Simulation summary

Crystal  Symmetry  Case  Method  Remark  Result  measured
LaLuTa2O8  C2  -3.6% biaxial strain in the (100) plane, other dimensions held  PBE  -  hole mass (harmonic mean over directions) 2.254 m_e  -
SnIn<sub>2</sub>ZrO<sub>6</sub>  R32  -  MACE-MPA-0 (machine-learned potential)  -  lowest optical phonon at the zone centre (negative if imaginary) -258.2 cm⁻¹  -
ScCu<sub>2</sub>InO<sub>4</sub>  C2/m  -1.5% biaxial strain parallel to (010)  LDA+U  -  calculated band gap 1.51 eV  -
Sc2O3  R-3c  at 4 GPa  HSE06  -  calculated band gap 6.12 eV  Sc2O3 (cubic, Ia-3) at ambient pressure: band gap 6.0 eV
Zn<sub>4</sub>ZrGeSi<sub>2</sub>N<sub>8</sub>  P1  -  vdW-DF-cx  -  volume 11.5 Å³ per atom  -
K2BiNbO6  Fm-3m  -  r²SCAN  doubtful  hole mass (harmonic mean over directions) 1.466 m_e  -
type-VIII clathrate silicon  -  at p = 1 GPa  SCC-DFTB (tight binding)  -  volume 22.1 Å³ per atom  Si (Fd-3m) at ambient pressure: volume 20.02 Å³/atom (298 K, diffraction)
ScBi2FeO6  R3  -  PBE0  -  calculated band gap 4.08 eV  -
Ca<sub>2</sub>Mg<sub>2</sub>MnO<sub>5</sub>  R-3m  -  PBE+U  -  lattice constant a 3.211 Å; lattice constant c 39.27 Å  -
PbGeSi<sub>14</sub>  P-42m  -  GFN1-xTB (tight binding)  -  bulk modulus 77 GPa  -
rocksalt hafnium carbide  -  -1% biaxial strain parallel to (110)  MS2  -  density of states within about 0.2 eV of the Fermi level 0.133 states/eV per atom  -
ScGaP<sub>2</sub>  P3m1  -  PET-OMAD-S+D3(BJ) (machine-learned potential)  -  volume 22.0 Å³ per atom  -
HfZrO4  Pmmn  +1.6% uniaxial strain along [100]  SevenNet-l3i5 (machine-learned potential)  -  volume 11.6 Å³ per atom  -
ordered Sn<sub>0.75</sub>Ge<sub>0.25</sub>O  Cm  at p = 4 GPa  GLLB-SC  -  hole mass (harmonic mean over directions) 1.041 m_e  -
In<sub>4</sub>NAs<sub>3</sub>  Pmm2  under biaxial strain of +2% in the (010) plane, other dimensions fixed  LDA  -  mean distance to the nearest neighbour 2.408 Å; shortest distance from As to its first shell of neighbours 2.585 Å; longest distance from As to its first shell of neighbours 2.683 Å  -
MgZnSiO<sub>4</sub>  Imma  -  SevenNet-0 (machine-learned potential)  without LO-TO splitting  top optical phonon 803 cm⁻¹  -
Y3BiO4Se2  Amm2  +0.5% biaxial strain in the (010) plane  revPBE  -  calculated smallest direct gap 2.128 eV  -
silicon carbide  P6<sub>3</sub>/mmc  -  PBE  -  density of states within about 0.2 eV of the Fermi level 0.113 states/eV per atom; energy relative to the R3m structure 820.0 meV/atom  -
TaSi<sub>5</sub>C<sub>6</sub>  P3m1  -0.8% biaxial strain parallel to (11-20)  LAK  -  calculated band gap 0.00 eV  -
defect chalcopyrite cadmium thiogallate  I-4  -  MACE-MPA-0 (machine-learned potential)  -  energy of formation -0.70 eV per atom  -
IrCuAl<sub>6</sub>  P-6m2  -  optB88-vdW  -  density of states within about 0.2 eV of the Fermi level 0.338 states/eV per atom  -
IrPtS<sub>2</sub>Te<sub>2</sub>  Cm  -  PBE+D3(BJ)  -  density of states within about 0.2 eV of the Fermi level 0.283 states/eV per atom  -
Cs6OCl4  R-3c  +1% uniaxial strain along [0001]  LDA  -  mean electron mass 0.36 electron masses  -
ZrSi4C5  R3m  -  PBEsol  doubtful: it includes the strain energy of another functional's geometry  energy of formation -0.11 eV per atom  -